When MgZn₄SeTe₄ [R3m] is calculated with PBEsol (remark: doubtful), the orientationally averaged electronic relative permittivity εr,∞ is 8.161 and the directionally averaged long-wavelength refractive index is 2.857.
Measurements on CaPtGe (Pnma) at ambient pressure find a volume of 19.59 Å³/atom (diffraction). We ran r²SCAN on CaPtGe [Imm2] (at 1.5 GPa) and found that its atomic volume is 19 Å³/atom.
We ran LDA (VWN) on In₂Al₂N₃As [Cmm2] (at 4.5 gigapascals) and found that its computed energy band gap is 0.0 eV.
We ran LDA on Pb₂Zn₃S₃Se₂ [R3m] and found that its electron band mass is 0.70 m_e.
When CdHgSTe [Pmm2] (-0.8% biaxial strain in the (001) plane) is calculated with PBEsol0 (remark: doubtful: the run may have ended in a false, metastable or unconverged electronic or spin state), the computed energy band gap is 0.2 eV.
As measured, KZnF3 (Pm-3m) has a = 4.06 Å (perovskite, cubic perovskite cell) and a density of 4.02 g/cm³ (perovskite). We ran r²SCAN on cubic KZnF₃ and found that its unit-cell parameter a is 4.046 angstrom, its theoretical density is 4.047 g cm⁻³ and its nearest-neighbor distance averaged over all atoms is 2.191 angstrom.
When CaAgYZn [P4mm] is calculated with PBEsol, the mean Fermi velocity ⟨vF⟩ is 3.890 10⁵ m/s, the Voigt–Reuss–Hill shear modulus is 28.44 GPa, the E_VRH is 72.04 GPa, the C11 is 79.47 GPa, the C12 is 37.83 GPa and the C13 is 36.02 GPa.
We ran PBEsol on In2GaNSb2 [P3m1] (+1.5% biaxial strain in the (11-20) plane) and found that its electron-phonon interaction constant lambda is 0.522 and its average distance an electron travels between collisions at 300 K is 4.652 nm.